Compound & Symmetry & Case & Method & Remark & Result & lab value \\
\hline
SrPbTi$_{2}$O$_{6}$ & P4mm & - & DFT-r2SCAN & - & hole mass (harmonic mean over directions) 1.514 m_e & - \\
Ta$_{6}$AgAl & Pm$\bar{3}$ & +0.75% biaxial strain in the (001) plane & PET-OMat-S (machine-learned potential) & - & volume 18 Å³/atom & - \\
AlTaO$_{4}$ (aluminum orthotantalate) & Cmmm & - & DFT-PBEsol & - & lowest optical phonon at the zone centre (negative if imaginary) 111.8 cm⁻¹ & - \\
low-temperature Ni$_{3}$Sn$_{2}$ & - & +2% biaxial strain in the (001) plane & DFT-PBEsol & - & density of states within about 0.4 eV of the Fermi level 0.559 states/eV per atom; energy relative to the unstrained cell 9.288 meV/atom; mean in-plane stress, positive in tension 4.883 GPa & - \\
CoNi & P4/mmm & +0.75% biaxial strain in the (001) plane & DFT-PBEsol & - & net moment 1.1 μB/atom & unstrained CoNi (alloy, Fm-3m): saturation moment per atom 1.235 μB (magnetic induction) \\
SrAl$_{2}$ZrO$_{6}$ & P4/mmm & - & GW (G0W0 from PBE) & - & calculated band gap 3.1 eV & - \\
Ga3PAs2 & Cm & -2.4% uniaxial strain along [001] & DFT-PBE & - & lattice constant a 14.96 Å; lattice constant b 4.013 Å; lattice constant c 9.316 Å; density 4.805 g/cm³; mean distance to the nearest neighbour 2.418 Å; shortest distance from Ga to its first shell of neighbours 2.368 Å & - \\
HfSiO$_{4}$ (hafnium(IV) silicate) & F$\bar{4}$3m & - & MACE-MPA-0 (machine-learned potential) & - & volume 23 Å³/atom & HfSiO4 (I41/amd): volume 10.73 Å³/atom (diffraction) \\
Pb$_{2}$NbTiO$_{6}$ & P4/mmm & - & MACE-MPA-0 (machine-learned potential) & - & volume 13 Å³/atom & - \\
ZrTiSi2 & Pmmm & at 6 GPa & DFT-PBE & - & lattice constant a 3.759 Å; lattice constant b 3.853 Å; lattice constant c 4.310 Å; density 5.194 g/cm³; mean distance to the nearest neighbour 2.691 Å; shortest distance from Si to its first shell of neighbours 2.691 Å & - \\
Ga5BAs6 & P3m1 & -3% biaxial strain in the (10-10) plane & SevenNet-l3i5 (machine-learned potential) & - & volume 21 Å³/atom & - \\
Cs$_{2}$AgTaS$_{4}$ & Fddd & +1.5% uniaxial strain along [100] & AM05 & - & mean electron mass 2.73 m_e & - \\
PtPd$_{2}$Cd & C2/m & - & rSCAN & - & calculated band gap 0.0 eV & - \\
CuBiF$_{4}$ & Cmmm & - & RPBE & doubtful: it relaxed to a cell whose proportions differ from the given one's by over 8% & density of states within about 0.2 eV of the Fermi level 0.458 states/eV per atom; largest spin moment on one atom 0.056 μB & - \\
ZrCrN$_{2}$ & P$\bar{6}$m2 & - & WC & not the ground state & net moment 0.7 μB/atom & - \\
BaSrMg$_{4}$Bi$_{4}$ & P$\bar{3}$m1 & +1.2% uniaxial strain along [1-100] & DFT-PBE & - & volume 34 Å³/atom & - \\
spinel zinc indate & - & - & DFT (LDA) & - & calculated band gap 1.4 eV & - \\
NaBSe2 & Cm & at 5 GPa & PBE+D3 & - & density of states within about 0.2 eV of the Fermi level 0.365 states/eV per atom; mean Fermi velocity 3.015 10⁵ m/s & - \\
B2NP & R-3m & - & DFT (LDA) & - & calculated band gap 0.0 eV & - \\
Ca$_{3}$Sn$_{2}$O$_{7}$ & Cmcm & - & DFT-PBEsol & - & hole mass (harmonic mean over directions) 1.654 m_e & - \\
Al3PAs2 & I-4m2 & +2.4% uniaxial strain along [001] & DFT-PBE & - & mean transverse strain -0.742 % & - \\
AlNbO$_{4}$ (aluminum orthoniobate) & Cmmm & +2% biaxial strain in the (001) plane & HSE06@PBE & - & calculated band gap 3.3 eV & - \\
BiSe & Fm-3m & - & AM05 & - & volume 28 Å³/atom & volume 26.87 Å³/atom (diffraction) \\
LiAgCl2 & P4/mmm & - & DFT-PBE & - & lattice constant a 3.866 Å; lattice constant c 5.466 Å; density 3.775 g/cm³; mean distance to the nearest neighbour 2.733 Å & - \\
WPtPd & Imm2 & -3.6% biaxial strain in the (001) plane, other dimensions held & DFT-PBEsol & - & mean distance to the nearest neighbour 2.657 Å; shortest distance from W to its first shell of neighbours 2.657 Å; longest distance from W to its first shell of neighbours 2.760 Å & - \\
TiSi$_{2}$O$_{6}$ & C222 & - & PET-OMAD-S (machine-learned potential) & - & volume 16 Å³/atom & - \\
InAl$_{2}$As$_{3}$ & P3m1 & +2.4% uniaxial strain along [0001] & DFT-PBEsol & - & energy relative to the unstrained cell 4.866 meV/atom; uniaxial stress, positive in tension 2.661 GPa & - \\
MgCdZn$_{2}$O$_{4}$ & Pm & - & DFT-PBE & - & lattice constant a 5.427 Å; lattice constant b 3.362 Å; lattice constant c 5.880 Å; density 5.131 g/cm³; mean distance to the nearest neighbour 2.019 Å; β of the conventional cell 90.22 ° & - \\
YInO$_{3}$ (yttrium indate) & R32 & - & DFT-PBE & - & shear modulus (Hill average) 57.16 GPa; Young's modulus (Hill average) 151.3 GPa; elastic constant C11 242.6 GPa; elastic constant C12 123.2 GPa; elastic constant C13 98.04 GPa & - \\
TaNbO$_{5}$ & P2$_{1}$/m & +1.5% biaxial strain in the (001) plane & HSE06@PBE & - & calculated band gap 3.5 eV & - \\
Ga2Se3 & P6122 & - & PET-OMat-S (machine-learned potential) & - & energy of formation -0.6 eV/atom & Ga2Se3 (cubic, F-43m): formation enthalpy -408.8 kJ/mol (298 K) \\
GaAlO$_{3}$ & R3m & -1% biaxial strain in the (0001) plane & DFT-PBEsol & - & hole mass (harmonic mean over directions) 0.793 m_e; energy relative to the unstrained cell 3.440 meV/atom; mean in-plane stress, positive in tension -5.424 GPa & - \\